rhombohedral BaAg4Sb2 [R-3m], neutral V(Ag) center (7-fold site), supercell of 28 atoms; DFT (PBEsol); density of states within about 0.4 eV of the Fermi level: 0.209 states/eV per atom
cubic lanthanum hexaboride [Pm-3m], (111) surface, thickness t = 9.5 Å; DFT (PBEsol); mean distance to the nearest neighbour: 1.828 Å; distance between the film's outermost nuclei: 7.865 Å; shortest distance between two atoms: 1.615 Å
monoclinic GaAlO3 [C2/m], (100) surface, thickness t = 11.7 Å; rSCAN; calculated smallest direct gap: 3.872 eV; vs expt.: GaAlO3 (alloy, R-3c): band gap 6.45 eV (film, XPS energy-loss onset)
monoclinic Cd3Br5Cl [Cm]; PBE+D3(BJ); density: 4.996 g/cm³; mean distance to the nearest neighbour: 2.739 Å; lattice constant a: 6.882 Å; lattice constant b: 11.92 Å; lattice constant c: 6.665 Å; β of the conventional cell: 110.1 °
monoclinic AgBP2S6 [C2], 2D sheet, 3-layer slab; HSE06@PBE; calculated smallest direct gap: 2.168 eV
lonsdaleite (carbon), neutral V(C) center, relative to the pure elements, supercell of 72 atoms; r2SCAN+rVV10 (remark: doubtful: it includes the strain energy of another functional's geometry); formation energy: 6.43 eV; vs expt.: C (graphite, P63/mmc): vacancy formation energy 7 eV (experimental estimate)
orthorhombic MgZrNi2In [Cmmm]; r2SCAN meta-GGA; formation energy: -0.31 eV/atom
CdCl2-type cobalt(II) chloride [R-3m], 2D sheet, 4-layer slab; r2SCAN+rVV10; largest spin moment on one atom: 2.603 μB
trigonal In4Se3S [P3m1], Zn(In) center (site 3 of 4), 1/16 substitution; PBE+D3(BJ); lattice constant a: 3.996 Å; lattice constant c: 16.16 Å; mean distance from the doped site to its 4 nearest neighbours: 2.460 Å; change in volume per atom: -2.041 %
monoclinic GeSi2N4 [Pm], neutral V(N) center (site 1 of 8), relative to the pure elements, supercell of 28 atoms; SCAN (remark: doubtful: it includes the strain energy of another functional's geometry); formation energy: 5.70 eV
rhombohedral Na2ClBr [R-3m], (11-20) surface, thickness t = 10.4 Å; DFT (PBEsol); ionization energy: 6.04 eV
orthorhombic Na2Mg2SbAs [Pmma], (110) surface, thickness t = 6.7 Å; DFT-LDA (remark: doubtful: it includes the strain energy of another functional's geometry); surface energy: 0.66 J/m2